First-principles data

B2MgO6Sr2 (space group C2/m)
functional: HSE06+D3
theoretical minimum vertical gap between the valence and conduction bands: 6.67 eV
density: 4.36 g/cm³
energy relative to competing phases: -19 meV atom⁻¹
measured: optical gap 7.21 eV (single crystal, UV cut-off edge in transmission)

cinnabar-type HgSe
functional: HSE06+D3
theoretical minimum vertical gap between the valence and conduction bands: 1.35 eV
density: 9.29 g/cm³
energy relative to competing phases: -163 meV atom⁻¹
measured: HgSe (F-43m): band gap 0.0 eV (zero-gap material); HgSe (tiemannite, F-43m): density 8.239 g/cm³ (calculated from X-ray cell)

Sn3S4 (space group C2/m)
functional: HSE06
theoretical minimum vertical gap between the valence and conduction bands: 0.74 eV

CuGaTeS (space group Cc)
functional: HSE06
theoretical minimum vertical gap between the valence and conduction bands: 1.69 eV

ordered BeTe0.5S0.5 (space group I-42d)
functional: HSE06
theoretical minimum vertical gap between the valence and conduction bands: 2.97 eV

F5MgMn (space group P-1)
functional: r2SCAN+U
theoretical minimum vertical gap between the valence and conduction bands: 2.10 eV

F7MnRb3 (space group P4/mbm)
functional: HSE06
theoretical minimum vertical gap between the valence and conduction bands: 4.38 eV
density: 3.77 g/cm³
energy relative to competing phases: 5 meV atom⁻¹

ordered BeGeAs0.5P1.5 (space group C2)
functional: HSE06
theoretical minimum vertical gap between the valence and conduction bands: 1.81 eV

InO3Y (space group P63cm)
functional: HSE06
theoretical minimum vertical gap between the valence and conduction bands: 3.90 eV

CuAu-ordered In0.5Al0.5As (space group P-4m2)
functional: HSE06
theoretical minimum vertical gap between the valence and conduction bands: 1.46 eV
density: 4.75 g/cm³
energy relative to competing phases: 14 meV atom⁻¹

In2Se4Sr (space group Fddd)
functional: HSEsol
theoretical minimum vertical gap between the valence and conduction bands: 2.51 eV
theoretical band gap with SOC: 2.40 eV
density: 5.25 g/cm³
energy relative to competing phases: -49 meV atom⁻¹

zinc-blende InSb (space group F-43m)
functional: HSE06
theoretical minimum vertical gap between the valence and conduction bands: 0.29 eV
density: 5.60 g/cm³
energy relative to competing phases: -224 meV atom⁻¹
measured: band gap 0.17 eV (sphalerite, 300 K, direct), density 5.775 g/cm³ (298 K)

ZnIn2SnSb4 (space group I-42m)
functional: r2SCAN+rVV10
theoretical minimum vertical gap between the valence and conduction bands: 0.11 eV

chalcopyrite P2SnZn
functional: HSEsol
theoretical minimum vertical gap between the valence and conduction bands: 1.74 eV
theoretical band gap with SOC: 1.70 eV
density: 4.61 g/cm³
energy relative to competing phases: -15 meV atom⁻¹
measured: band gap 1.66 eV, band gap 1.66 eV (chalcopyrite, at Γ), density 4.53 g/cm³ (chalcopyrite, from lattice constants)

orthorhombic Ag2O4S (space group Fddd)
functional: r2SCANh
theoretical minimum vertical gap between the valence and conduction bands: 2.91 eV
density: 5.42 g/cm³
energy relative to competing phases: -54 meV atom⁻¹
measured: density 5450 kg/m³, or 5.45 g/cm³ (302 K)

B2Na2O6Sn (space group R-3)
functional: HSE06
theoretical minimum vertical gap between the valence and conduction bands: 5.84 eV

PbSnTe2 (space group R-3m)
functional: HSE06
theoretical minimum vertical gap between the valence and conduction bands: 0.66 eV

B-phase O2V
functional: r2SCANh
theoretical minimum vertical gap between the valence and conduction bands: 0.86 eV
density: 4.08 g/cm³
energy relative to competing phases: 7 meV atom⁻¹
measured: density 4.05 g/cm³ (VO2(B))

ordered GaSb0.5As0.5 (space group I-42d)
functional: HSE06+D3
theoretical minimum vertical gap between the valence and conduction bands: 1.28 eV
density: 5.65 g/cm³
energy relative to competing phases: 17 meV atom⁻¹
measured: GaSb0.5As0.5 (alloy, F-43m): band gap 0.81 eV

wurtz-stannite CdLi2S4Sn
functional: HSE06
theoretical minimum vertical gap between the valence and conduction bands: 3.10 eV
measured: band gap 3.26 eV (powder, diffuse reflectance)

F7Li3Zn2 (space group Cmc21)
functional: HSE06
theoretical minimum vertical gap between the valence and conduction bands: 6.99 eV

hexagonal InGaO3 (space group P63/mmc)
functional: HSE06
theoretical minimum vertical gap between the valence and conduction bands: 3.55 eV
measured: InGaO3 (β-Ga2O3 type, C2/m): band gap 3.3 eV (approximate)

ordered Hg0.5Cd0.5Te0.5Se0.5 (space group R3m)
functional: HSE06+D3
theoretical minimum vertical gap between the valence and conduction bands: 0.48 eV
density: 7.05 g/cm³
energy relative to competing phases: 39 meV atom⁻¹

Ag2S2SnTe (space group Imm2)
functional: HSE06
theoretical minimum vertical gap between the valence and conduction bands: 0.94 eV